| Crystal | Space group | Case | Method | Remark | Theoretical band gap E$_{g}$ [eV] | observed |
|---|---|---|---|---|---|---|
| hexagonal boron nitride | P$\bar{6}$m2, hexagonal | 2D form, N = 3 layers | HSE06 | - | 5.74 | BN (P-6m2): optical gap 5.83 eV (film, 1 layer, UV-vis absorption) |
| double perovskite strontium magnesium molybdenum oxide | I4/m, tetragonal | - | HSE06 | - | 3.57 | band gap 2.7 eV (powder, diffuse reflectance) |
| Pd$_{2}$InSb | - | slab cut parallel to the (100) plane, thickness ≈ 8 Å, indices referred to the ordered cell | PBE | - | 0.00 | - |
| tetragonal HfZr$_{2}$SnO$_{8}$ | I$\bar{4}$, tetragonal | - | PW91 | - | 3.82 | - |
| monoclinic La$_{2}$CoRuO$_{6}$ | P2$_{1}$/c, monoclinic | (010) facet, 8.6 Å thin film | PW91 | - | 0.00 | - |
| rhombohedral GaBAsSb | R3m, rhombohedral | (11$\bar{2}$0) facet, 7.6 Å thin film | PBE+D3(BJ) | - | 0.54 | - |
| SnGeS2 | Cm | (010) surface, 7.8 Å film | HSE06@PBE | - | 1.36 | - |
| Pb2Bi2Te5 | Cm | (010) surface, 12.7 Å film | HSE06@PBE | - | 1.37 | - |
| rhombohedral sodium niobium oxide | R3c, rhombohedral | - | HSE06@PBE | - | 4.57 | NaNbO3 (perovskite, Pbcm): band gap 3.3 eV |
| tetragonal thorium orthogermanate | I4$_{1}$/amd, tetragonal | - | HSE06+D3(BJ) | - | 5.82 | - |
| Al2CTe | R3m | (11-20) surface, 5.4 Å film | HSE06 | doubtful: the step to a band edge, which was taken from another method's bands, may not hold here | 0.80 | - |
| orthorhombic ordered Ga$_{0.5}$Al$_{0.5}$N | Pmn2$_{1}$, orthorhombic | - | HSE06@PBE | - | 4.05 | - |
| orthorhombic lithium gallium oxide | Pna2$_{1}$, orthorhombic | - | LAK | - | 4.15 | optical gap 5.6 eV (at an unstated temperature, on a sample made by ion exchange) |
| InAl4P3As2 | Cm | (010) surface, 6.0 Å film | PBE+D4 | - | 0.46 | - |
| tetragonal ordered Zr$_{0.5}$Ti$_{0.5}$O$_{2}$ | I$\bar{4}$m2, tetragonal | (100) facet, 7.8 Å thin film | r2SCAN | - | 3.32 | bulk Zr0.5Ti0.5O2 (alloy, Pbcn): band gap 3.65 eV (diffuse reflectance at room temperature) |
| orthorhombic ordered SnS$_{1.5}$Se$_{0.5}$ | Imm2, orthorhombic | - | HSE06@PBE | - | 1.33 | - |